Ni3Zn2O8 (space group P63mc), neutral Zn interstitial, 26-atom cell | r2SCAN | net μ_spin per cell: 2.001 μB | maximum local spin moment: 0.822 μB
Bi3Sb5 (space group R3m), neutral Sb-on-Bi antisite, 32-atom cell | PBE | average nearest-neighbor outward relaxation at the defect site: -0.071 Å | greatest distance moved by any host atom: 0.071 Å
Al, (110) film, about 7 Å thick, with Fe for the outermost Al | PW91 | magnetic moment: 0.4 μB/atom
GeSi2 (space group P3m1) | HSE06@PBE | calculated energy band gap: 1.1 eV
Si3C (space group R-3m), boron replacing carbon (BC), substituted fraction x = 1/8 | PBEsol (remark: doubtful) | substitution energy E_sub: -0.9 eV
Th2S3-type titanium(III) oxide (space group Pnma) | LDA (remark: doubtful: it includes the strain energy of another functional's geometry) | E_form: -3.3 eV/atom; vs measured: Ti2O3 (corundum, R-3c): formation enthalpy -3.18 eV/atom
(010) MgZn2O3 surface (space group Imm2), 9.7 Å slab | PBE | calculated energy band gap: 1.8 eV; vs measured: MgZn2O3 (alloy, P63mc): band gap 3.99 eV (film, optical transmission)
ScInAlN3 (space group P3m1) | PBE (remark: doubtful: it includes the strain energy of another functional's geometry) | E_form: -1.0 eV/atom
NbTaAl6 (space group Cmmm), Cd substituting for Al (site 2 of 3), 1 in 24 | PBEsol | substitution energy E_sub: 1.0 eV
ZnI2O6 (space group P3), neutral vacant iodine site (VI) (site 2 of 2), supercell of 27 atoms | PBE+D3(BJ) | net μ_spin per cell: 1 μB | maximum local spin moment: 0.094 μB
L21 LuAu2In, magnesium replacing indium (MgIn), substituted fraction x = 1/8 | PBE | lattice constant a: 6.924 Å | average distance from the dopant site to its 8 nearest neighbors: 2.891 Å | volume change per atom: -0.323 %
β-silicon carbide | PBE | Γ-point frequency of the computational cell's topmost phonon branch: 804.9 1/cm
gold (Au) (space group Fm-3m), (001) facet, 10.2 Å slab | PBE | DOS near E_F (about ±0.2 eV): 0.227 states/eV per atom
lithium metaborate (LiBO2) (space group P21/c), neutral vacant oxygen site (VO) (3-fold site), 32-site supercell, all Δμ = 0 relative to the elemental phases | PBEsol | energy of formation: 6.1 eV
LaLuCO (space group R3m), (11-20) surface, 5.3 Å film | PBEsol | mean nearest-neighbour (NN) spacing: 2.238 Å | slab thickness between the outermost nuclei: 3.859 Å | shortest nearest-neighbor distance: 2.108 Å
(11-20) Ga4C3 surface (space group R-3m), 6.7 Å slab | PBE (remark: doubtful: it includes the strain energy of another functional's geometry) | surface formation energy: 1.2 J/m2
KNi2In9 (space group P6/mmm), neutral vacant indium site (VIn) (next to 8 In and 2 Ni), 24-site supercell, all Δμ = 0 relative to the elemental phases | PBEsol | energy of formation: 0.6 eV
YbBiSb (space group Amm2) | PET-OMat-S (machine-learned potential) | atomic volume: 28 Å³ per atom
Cr3S4 (space group C2/m) | PBE (remark: not the ground state) | magnetic moment: 1.1 μB/atom
YCu4Al8 (space group Immm), neutral vacant aluminum site (VAl) (10-fold site), supercell of 26 atoms | PBEsol | DOS near E_F (about ±0.4 eV): 0.267 states/eV per atom
niobium carbide (NbC) (space group I4/mmm), titanium replacing niobium (TiNb), biaxial ε_∥ = +0.75% on (001), doping level 1/16 | PET-OMat-S (machine-learned potential) | substitution energy E_sub: -0.9 eV
ZnHg3Cd4Te8 (space group C2) | Stillinger-Weber (force field) | transverse acoustic velocity v_T in polycrystalline form: 1.638 km/s | Debye temperature from elastic constants: 170.1 K
HfWO4 (space group P-1), (100) surface, 10.0 Å film | r2SCAN | ionization potential (IP): 3.5 eV
InSbSeTe2 (space group R3m), sheet, 3L | rev-vdW-DF2 | calculated energy band gap: 0.0 eV